First-principles data

Compound, Space group, System, Method, Remark, Result, experiment
Ta₂V₃CN₄, #156, -, r2SCAN meta-GGA, -, 300 K lattice-scattering resistivity in the basal plane 28.65 μΩ cm; phonon-limited electrical resistivity ρc at room temperature 337.3 μΩ cm; electron-phonon coupling strength λ 0.312; electronic mean free path at room temperature 5.296 nm, -
GaAl₆Sb₇, #160, -, PET-OMat-S (machine-learned potential), -, lowest Γ-point phonon frequency excluding acoustic modes (imaginary reported as negative) 27.78 cm⁻¹; average lattice thermal conductivity at room temperature 26.18 W m⁻¹ K⁻¹; in-plane (⊥ c) lattice thermal conductivity at room temperature 27.76 W m⁻¹ K⁻¹; lattice thermal conductivity κL along c at room temperature 23.02 W m⁻¹ K⁻¹; average κL at room temperature (isotopically pure) 26.62 W m⁻¹ K⁻¹, -
NiZnTe, #216, -, PET-OMat-S (machine-learned potential), without LO-TO splitting, top zone-centre optical mode 157 cm⁻¹, -
InAlO3, R3m, +1.5% uniaxial strain along [11-20], GGA-PBEsol, -, lowest Γ-point phonon frequency excluding acoustic modes (imaginary reported as negative) 178.8 cm⁻¹; average lattice thermal conductivity at room temperature 25.98 W m⁻¹ K⁻¹; in-plane (⊥ c) lattice thermal conductivity at room temperature 27.53 W m⁻¹ K⁻¹; lattice thermal conductivity κL along c at room temperature 22.90 W m⁻¹ K⁻¹; average κL at room temperature (isotopically pure) 26.03 W m⁻¹ K⁻¹, -
Ta2V2CN3, Pm, -, GGA-PBEsol, -, average volume per atom 10 Å3/atom, -
CuAl₃Sb₂Te₂, #115, -, SOGGA, -, mh* (harmonic average over directions) 0.221 m0, -
cristobalite-type germania, #92, -0.5% equibiaxial strain in (100), MACE-MPA-0 (machine-learned potential), -, E(ε) − E(0) 0.120 meV/atom; ⟨σ∥⟩ (tension positive) -0.238 GPa, -
InGa2AlAs4, Amm2, -2% uniaxial strain along [100], HSE06 hybrid DFT, -, lowest Γ-point phonon frequency excluding acoustic modes (imaginary reported as negative) 50.35 cm⁻¹, -
CaPdAg₄, #216, -, OFR2, -, formation energy per atom -0.2 eV atom⁻¹, -
HfRuAl2, F-43m, -, MGGAC, -, effective mass of electrons 0.33 m0, -
sphalerite zinc(II) selenide, -, "uniaxial strain ∥ [001]: +3%, transverse dimensions constant", PBE0-1/3, -, theoretical min. direct gap 3.499 eV, "unstrained ZnSe (F-43m): band gap = 2.67 eV (300 K, direct)"
CdAl₄P₄Te, #160, -, PET-OMAD-S (machine-learned potential), -, formation energy per atom -0.4 eV atom⁻¹, -
TaNbGe, #107, keeping the TaNbSn lattice, GGA-PBEsol, -, 300 K lattice-scattering resistivity in the basal plane 44.05 μΩ cm; phonon-limited electrical resistivity ρc at room temperature 25.97 μΩ cm; electron-phonon coupling strength λ 0.510; electronic mean free path at room temperature 4.264 nm, -
NaGaSnS₄, #82, -, r2SCAN meta-GGA, -, static dielectric constant 8, -
VPt, Pm-3m, -, r2SCAN meta-GGA, -, "near-Fermi-level density of states (DOS, window half-width ≈ 0.2 eV) 1.238 states/eV per atom; largest atomic spin magnetic moment 2.156 Bohr magnetons", -
Pb₄Se₂STe, #65, -, HSE06 hybrid DFT, -, highest Gamma-point phonon wavenumber of the calculated cell 166.1 cm⁻¹, -
GaAlB₂Sb₄, #25, -, r2SCAN meta-GGA, without LO-TO splitting, top zone-centre optical mode 528 cm⁻¹, -
NaBiF4, P4/mmm, -, DD-PBE0, -, theoretical band gap 6.7 eV, -
ZrNi2In, P63/mmc, -, WC, -, "near-Fermi-level density of states (DOS, window half-width ≈ 0.2 eV) 0.671 states/eV per atom", -
NaSnN, #186, -, rev-vdW-DF2, -, average volume per atom 18 Å3/atom, "volume = 17.44 Å³/atom (220 K, diffraction)"
Ni₂AuAg₃, #123, -, OFR2, -, net magnetic moment μ 0.1 μB per atom, -
Ag2CrO2, P-3m1, -, PBEsol+U, -, net magnetic moment μ 0.6 μB per atom, -
Na₆In₂As₃P, #8, -, AM05, doubtful: it includes the strain energy of another functional's geometry, formation energy per atom -0.4 eV atom⁻¹, -
Ge2Te3, P-31m, -, DFT-LDA, -, formation energy per atom 0.0 eV atom⁻¹, -
BP, P-6m2, -, WC, -, average volume per atom 10 Å3/atom, BP (F-43m): volume = 11.68 Å³/atom (diffraction)
B2PSb, R3m, +4.5% biaxial strain in the (0001) plane, GGA-PBEsol, without LO-TO splitting, top zone-centre optical mode 736 cm⁻¹, -
half-Heusler YNiBi, -, -, WC, doubtful: the gap is so narrow that the bands may be inverted, effective mass of electrons 0.70 m0, -
Fr₂KScBr₂Cl₄, #139, -, PBE0, -, theoretical min. direct gap 5.991 eV, -
Cs4RbAgO2Te, P4/mmm, -, r2SCAN+D4, doubtful, mh* (harmonic average over directions) 1.682 m0, -
TaPt, #51, -, r2SCAN meta-GGA, -, longest Ta bond length in the first coordination shell 2.951 Å, -
ordered PbS₀.₄Se₀.₆, #166, -, HSE06 hybrid DFT, -, average volume per atom 28 Å3/atom, -
OsRuAs₄, #10, -, r2SCAN meta-GGA, doubtful, effective mass of electrons 0.82 m0, -